Formula & Symmetry & System & Method & Remark & Result & measured \\
\hline
monoclinic Ba$_2$In$_2$O$_5$ (barium indate) & C2/m, No. 12 & - & r²SCAN & - & V/N 17 Å^3/atom & Ba2In2O5 (Ima2): volume = 16.97 Å³/atom (diffraction) \\
Sr2Au2CoO2Se2 & I4/mmm & - & PBEsol & - & formation energy -1.2 eV atom⁻¹ & - \\
tetragonal MoPt$_3$Si$_2$ & P4/mmm, No. 123 & - & SevenNet-l3i5 (machine-learned potential) & without LO-TO splitting & highest-frequency Γ mode without LO–TO splitting 374 cm⁻¹ & - \\
hexagonal MnNi$_5$ & P-62m, No. 189 & - & PBEsol & - & bulk modulus K 201 GPa & - \\
cubic CdSnBi$_2$ & Fm-3m, No. 225 & - & PBEsol & - & formation energy 0.1 eV atom⁻¹ & - \\
Li2PbSnS2Se2 & P2 & -0.75% biaxial strain in the (001) plane & PBEsol & - & elastic strain energy 0.487 meV atom⁻¹; average in-plane stress (tensile positive) -0.384 GPa & - \\
C3H6MoN2O6 & P21/m & at 1.5 GPa & HSE06 & doubtful & hole effective mass (harmonic mean over directions) 4.197 m_0 & - \\
Al4GaSb5 & I-4 & - & r²SCAN & doubtful & conduction-band effective mass 0.29 m_0 & - \\
NiAg2CuO4 & P2/m & +1% biaxial strain in the (001) plane & HSE06 & - & largest on-site spin moment 0.968 Bohr magnetons & - \\
orthorhombic Co$_3$Pt$_2$PdNi$_2$ & Pmmm, No. 47 & - & LDA & - & magnetic moment per atom 1.0 Bohr magnetons per atom & - \\
tetragonal MnPt$_3$Ni$_4$ & P4/mmm, No. 123 & - & r²SCAN & not the ground state; doubtful & bulk modulus K 209 GPa & - \\
monoclinic BaCaCu$_8$P$_4$ & C2/m, No. 12 & -0.75% (100) biaxial strain & r²SCAN & - & maximum first-shell bond length around barium 3.490 Å; relative change in the (100) interplanar spacing 0.432 % & - \\
hexagonal ordered GaSe$_{0.75}$S$_{0.25}$ & P6$_3$mc, No. 186 & uniaxially strained by -2.4% along [1-100] & EV93 & - & conduction-band effective mass 0.48 m_0 & - \\
orthorhombic CdSnZn$_2$O$_4$ & Pmm2, No. 25 & - & r²SCAN & - & formation energy -1.2 eV atom⁻¹ & - \\
monoclinic CdGeI$_4$ & C2/m, No. 12 & at p = 4 GPa & rev-vdW-DF2 & - & V/N 31 Å^3/atom & - \\
rhombohedral La$_2$Co$_2$Ga & R-3m, No. 166 & constrained to the La$_2$Co$_2$Si lattice & PBEsol & - & density of states within about 0.2 eV of the Fermi energy 1.126 states/eV per atom & - \\
monoclinic SnPb$_7$Se$_4$Te$_4$ & Pm, No. 6 & - & r²SCAN+rVV10 & doubtful & conduction-band effective mass 0.14 m_0 & - \\
Y2SeO6 & I-42m & on the lattice of Y2SO6 & rMS-RPBEl & doubtful & hole effective mass (harmonic mean over directions) 1.913 m_0 & - \\
rhombohedral CsOsF$_6$ (cesium hexafluoroosmate(V)) & R-3m, No. 166 & uniaxially strained by +0.5% along [1-100] & PBEsol & - & V/N 19 Å^3/atom & - \\
orthorhombic CrSCl (chromium sulfide chloride) & Pmmn, No. 59 & +1% equibiaxial strain in (001), other strain components zero & rev-vdW-DF2 & doubtful: the gap is so narrow that the bands may be inverted & conduction-band effective mass 0.38 m_0 & - \\
monoclinic C$_4$H$_4$Cl$_2$HgN$_2$ & C2/c, No. 15 & - & r²SCAN+D3(BJ) & - & bulk modulus K 17 GPa & - \\
rhombohedral potassium niobate & - & [11-20]–[1-100] shear strain: +1.5% & r²SCAN & - & computed band gap 2.7 eV & - \\
monoclinic C$_2$H$_8$BrN & C2/m, No. 12 & constrained to the C$_2$H$_8$IN lattice & r²SCAN+D3(BJ) & doubtful & hole effective mass (harmonic mean over directions) 2.698 m_0 & - \\
tetragonal VMoNi$_{12}$In$_2$ & I4/mmm, No. 139 & - & PET-OMat-S (machine-learned potential) & - & softest optical mode frequency at q = 0 (negative if unstable) 85.55 cm⁻¹ & - \\
Pt6GeSi2 & Cmmm & - & PET-OMAD-S (machine-learned potential) & - & V/N 16 Å^3/atom & - \\
tetragonal Mg$_2$SnSiAs$_4$ & I-4, No. 82 & -2% (100) biaxial strain & GLLB-SC & doubtful & conduction-band effective mass 0.48 m_0 & - \\
monoclinic Mg$_3$SnSi$_2$O$_8$ & C2/m, No. 12 & - & PBEsol & - & formation energy -2.4 eV atom⁻¹ & - \\
orthorhombic UO$_2$Br & Cmcm, No. 63 & uniaxially strained by +1.6% along [100] & LDA+U+SOC & - & magnetic moment per atom 0.0 Bohr magnetons per atom & - \\
Ta8Co & I4/mmm & -2% biaxial strain in the (001) plane & EAM (force field) & - & V/N 17 Å^3/atom & - \\
Sc5In4Sn & P4/mmm & - & r²SCAN & - & ρ 5.940 g/cm^3; avg. NN distance r$_{NN}$ 3.128 Å; lattice parameter along the a axis 3.250 Å; unit-cell parameter c 21.25 Å; Sn-site bond length averaged over the 12 nearest neighbours 3.170 Å & - \\
tetragonal SrTiO3 & I4/mcm & at 3 GPa & PBEsol & - & computed band gap 2.0 eV & SrTiO3 (perovskite, I4/mcm) at ambient pressure: band gap = 3.26 eV (single crystal, 3 K, optical absorption) \\
monoclinic Pb$_7$SnS$_6$Se$_2$ & C2/m, No. 12 & - & PET-OMAD-S (machine-learned potential) & without LO-TO splitting & highest-frequency Γ mode without LO–TO splitting 214 cm⁻¹ & - \\